{"formula": "vacancy-ordered double perovskite Cs2TeBr6", "sg": "Fm-3m", "xc": "HSE06@PBE", "theoretical band gap Eg [eV]": 2.81, "lab value": "optical gap = 1.9 eV (powder, absorption edge)"}